formula & symmetry & case & theory & volume [Å³/atom] & expt. \\
\hline
zinc-blende HgSe & - & under 1 GPa pressure & PBE+D3 & 29.1 & HgSe (F-43m) at ambient pressure: volume = 28.07 Å³/atom (diffraction) \\
WMoCSi & P3m1 & - & PET-MAD-S 1.6 (machine-learned potential) & 12.5 & - \\